Task: estimate the HSE06+D3(BJ) result for In2Ga2S3Se (R3m).
Answer: average volume per atom 23.3 Å3/atom

Q: What does DFT (PBEsol) give for Mn3Co4Ga (I4_1/amd, No. 141)?
A: The average volume per atom is 11.1 Å3/atom.

Task: estimate the rVV10 result for C8H5ClAs4 (P-1, No. 2).
Answer: average volume per atom 15.1 Å3/atom

Task: estimate the SevenNet-l3i5 (machine-learned potential) result for tetragonal ZnV2O4 (+3% (001) biaxial strain).
Answer: average volume per atom 11.3 Å3/atom
In experiments on unstrained ZnV2O4 (Fd-3m), the volume is 10.62 Å³/atom (diffraction).

Task: estimate the SevenNet-l3i5 (machine-learned potential) result for CuZr2Sb3 (P-4m2, No. 115) (+1% (001) biaxial strain).
Answer: average volume per atom 22.5 Å3/atom
When unstrained CuZr2Sb3 (P-4m2) is measured, the volume is 22.51 Å³/atom (diffraction).

Task: estimate the DFT (PBEsol) result for Nb2MoRu4Ag (P4/mmm) (-2% biaxial strain in the (001) plane).
Answer: average volume per atom 15.0 Å3/atom

Q: What does DFT (PBEsol) give for Zn2SnGeP4 (P1, No. 1)?
A: The average volume per atom is 21.0 Å3/atom.

Q: What does DFT (PBEsol) give for In6N5As (P31m, No. 157)?
A: The average volume per atom is 17.1 Å3/atom.

Q: What does DFT (PBEsol) give for CrIr3Ru2 (Amm2) (-1% uniaxial strain along [010])?
A: The average volume per atom is 13.3 Å3/atom.

Q: What does SCAN+rVV10 give for silicon dioxide (I4_1/amd, No. 141) (starting from the I41/amd structure)?
A: The average volume per atom is 19.8 Å3/atom.
As measured, SiO2 (P3221) has a volume of 12.55 Å³/atom (diffraction).

Q: What does mBEEF give for Rh3CuAl2 (P3m1)?
A: The average volume per atom is 13.4 Å3/atom.

Task: estimate the DFT (PBEsol) result for PbAl2S4 (I422).
Answer: average volume per atom 22.4 Å3/atom